Computed values

In4Ag (P-6m2) by PBE (remark: doubtful: it includes the strain energy of another functional's geometry) -> enthalpy of formation 0.03 eV atom⁻¹
RuAg3Co2 (P2/m) by PET-OMat-S (machine-learned potential) -> enthalpy of formation 0.45 eV atom⁻¹
TlInPt (F-43m), on the lattice of PtInAl by PBEsol (remark: without LO-TO splitting) -> maximum zone-center phonon frequency (no LO-TO splitting) 180 cm-1
monoclinic AlGaO3 by HSE06@PBE -> computed band gap 5.15 eV [experiment: AlGaO3 (alloy, R-3c): band gap 6.45 eV (film, XPS energy-loss onset)]
ScSiGeNbO8 (I-4m2) by r²SCAN -> enthalpy of formation -2.86 eV atom⁻¹
NbTi3C4 (P-43m) by GFN1-xTB (tight binding) (remark: without LO-TO splitting) -> maximum zone-center phonon frequency (no LO-TO splitting) 646 cm-1
InGaAl2O6 (Cm) by PBEsol -> atomic volume 10.8 A^3/atom
Li3AlH6 (R-3) by PBE -> harmonic average of the effective mass of holes over crystal directions 1.048 mₑ
Cd6S3SeTe2 (P3m1) by Stillinger-Weber (force field) (remark: without LO-TO splitting) -> maximum zone-center phonon frequency (no LO-TO splitting) 361 cm-1
BaAg2SnS4 (I222) by HSE06 -> computed minimum direct energy gap 1.639 eV
SnCl4 (P2/c) by LDA -> computed band gap 2.08 eV
ordered Ga0.5Al1.5BN3 (P3m1) by PBE -> harmonic average of the effective mass of holes over crystal directions 0.698 mₑ
Cs3Cl2Br (Immm) by r²SCAN (remark: doubtful) -> harmonic average of the effective mass of holes over crystal directions 1.644 mₑ
BiAl10InBa10 (Pmm2), +2.4% biaxial strain in the (001) plane by r²SCAN -> lattice constant a 6.220 Å, b lattice parameter 11.55 Å, c-axis lattice parameter 10.43 Å, ρ 4.358 g/cm^3, average nearest-neighbor distance ⟨dNN⟩ 3.189 Å, shortest Bi nearest-neighbour distance 3.544 Å
Zr2Se3S (Cm) by PBE+D3(BJ) -> lattice constant a 13.54 Å, b lattice parameter 3.709 Å, c-axis lattice parameter 6.412 Å, ρ 5.287 g/cm^3, average nearest-neighbor distance ⟨dNN⟩ 2.614 Å, β (conventional cell) 118.3 °
Ru3NiSi8 (Pm-3m) by PBE -> atomic volume 14.8 A^3/atom